First-principles data

Co$_4$HfZrSi$_4$ (space group No. 65), under +3.6% shear between [010] and [100]
functional: GGA-PBE
D(E) averaged from about 0.2 eV below to about 0.2 eV above E$_F$: 0.508 states/eV per atom
energy relative to the unstrained structure: 6.293 meV atom⁻¹
tangential stress: 4.149 GPa

BiRuAl$_2$O$_6$ (space group No. 146)
functional: GGA-PBE
D(E) averaged from about 0.2 eV below to about 0.2 eV above E$_F$: 0.446 states/eV per atom
electron spin polarization in an energy window around E$_F$: -97.47 %
largest on-site spin moment: 0.571 μB

cubic SrVO$_3$ (space group No. 221)
functional: GGA-PBEsol
D(E) averaged from about 0.2 eV below to about 0.2 eV above E$_F$: 0.315 states/eV per atom
electron spin polarization in an energy window around E$_F$: 10.38 %

TaMoIr3Co3 (space group Amm2), -0.75% biaxial strain in the (010) plane
functional: GGA-PBE
D(E) averaged from about 0.2 eV below to about 0.2 eV above E$_F$: 0.707 states/eV per atom

Hf$_2$Cr$_3$CN$_4$ (space group No. 166)
functional: rSCAN
D(E) averaged from about 0.2 eV below to about 0.2 eV above E$_F$: 0.189 states/eV per atom
electron spin polarization in an energy window around E$_F$: 13.34 %
largest on-site spin moment: 2.886 μB

PbGePAs (space group No. 160)
functional: vdW-DF-cx
D(E) averaged from about 0.2 eV below to about 0.2 eV above E$_F$: 0.340 states/eV per atom
mean Fermi speed: 8.796 10⁵ m/s

CoNi$_4$Cu$_5$ (space group No. 187), P = 20 GPa
functional: GGA-PBE
D(E) averaged from about 0.2 eV below to about 0.2 eV above E$_F$: 0.825 states/eV per atom
electron spin polarization in an energy window around E$_F$: -23.73 %
largest on-site spin moment: 1.474 μB

SnPtSe$_4$ (space group No. 10), (100) plane strained biaxially by +1%
functional: rev-vdW-DF2
D(E) averaged from about 0.2 eV below to about 0.2 eV above E$_F$: 0.111 states/eV per atom
energy relative to the unstrained structure: 1.701 meV atom⁻¹
average of the two in-plane principal stresses (tension taken as positive): 1.145 GPa

Sn3Pb3Si2 (space group Pmm2)
functional: GGA-PBE
D(E) averaged from about 0.2 eV below to about 0.2 eV above E$_F$: 0.182 states/eV per atom

Si$_5$C$_3$Ge$_2$ (space group No. 119), (001) plane strained biaxially by +3%
functional: GGA-PBEsol
D(E) averaged from about 0.2 eV below to about 0.2 eV above E$_F$: 0.183 states/eV per atom
energy relative to the unstrained structure: 11.69 meV atom⁻¹
average of the two in-plane principal stresses (tension taken as positive): 4.564 GPa

Hf$_2$TaS$_3$Se$_3$ (space group No. 156), (0001) plane strained biaxially by -1.2%
functional: PBE+rVV10L
D(E) averaged from about 0.2 eV below to about 0.2 eV above E$_F$: 0.288 states/eV per atom

MoGe (space group No. 191)
functional: GGA-PBE
D(E) averaged from about 0.2 eV below to about 0.2 eV above E$_F$: 0.614 states/eV per atom

HfPtS2Te2, sheet
functional: GGA-PBEsol
D(E) averaged from about 0.2 eV below to about 0.2 eV above E$_F$: 0.306 states/eV per atom

SrPd5 (space group P6/mmm)
functional: r²SCAN
D(E) averaged from about 0.2 eV below to about 0.2 eV above E$_F$: 0.814 states/eV per atom

HfMoSe4, sheet
functional: vdW-DF-cx
D(E) averaged from about 0.2 eV below to about 0.2 eV above E$_F$: 0.556 states/eV per atom

SrCoOS (space group Pmmm)
functional: GGA-PBE
D(E) averaged from about 0.2 eV below to about 0.2 eV above E$_F$: 0.675 states/eV per atom
mean Fermi speed: 3.256 10⁵ m/s
electron spin polarization in an energy window around E$_F$: -76.49 %
largest on-site spin moment: 1.829 μB

platinum dibismuthide (space group No. 164)
functional: WC
D(E) averaged from about 0.2 eV below to about 0.2 eV above E$_F$: 0.607 states/eV per atom
mean Fermi speed: 8.253 10⁵ m/s

HfSeTe (space group No. 156)
functional: LAK
D(E) averaged from about 0.2 eV below to about 0.2 eV above E$_F$: 0.121 states/eV per atom

K$_3$Bi$_2$ (space group No. 15)
functional: GGA-PBE
remark: doubtful
D(E) averaged from about 0.2 eV below to about 0.2 eV above E$_F$: 0.786 states/eV per atom

lithium auride (space group No. 221), with the lattice vectors of LiHg
functional: r2SCAN+D3(BJ)
D(E) averaged from about 0.2 eV below to about 0.2 eV above E$_F$: 0.210 states/eV per atom
mean Fermi speed: 11.69 10⁵ m/s
C$_{11}$: 17.72 GPa
C$_{12}$: 25.74 GPa
C$_{44}$: 26.72 GPa

CaCu5-type LaCo$_5$
functional: LDA
D(E) averaged from about 0.2 eV below to about 0.2 eV above E$_F$: 1.660 states/eV per atom
electron spin polarization in an energy window around E$_F$: -80.09 %
largest on-site spin moment: 1.508 μB
observed: ordered moment = 1.76 μB (for Co, 293 K, time-of-flight neutron powder diffraction)

VSbS$_3$ (space group No. 156)
functional: GGA-PBE
D(E) averaged from about 0.2 eV below to about 0.2 eV above E$_F$: 0.239 states/eV per atom
electron spin polarization in an energy window around E$_F$: 99.41 %
largest on-site spin moment: 2.313 μB

CsCl-type rhodium aluminide, P = 5 GPa
functional: GGA-PBEsol
D(E) averaged from about 0.2 eV below to about 0.2 eV above E$_F$: 0.260 states/eV per atom
mean Fermi speed: 5.832 10⁵ m/s

MnFePt6 (space group P4/mmm), +1% uniaxial strain along [110]
functional: GGA-PBEsol
D(E) averaged from about 0.2 eV below to about 0.2 eV above E$_F$: 0.825 states/eV per atom
electron spin polarization in an energy window around E$_F$: -5.93 %
largest on-site spin moment: 3.721 μB
energy relative to the unstrained structure: 1.223 meV atom⁻¹
uniaxial tensile stress (negative in compression): 2.738 GPa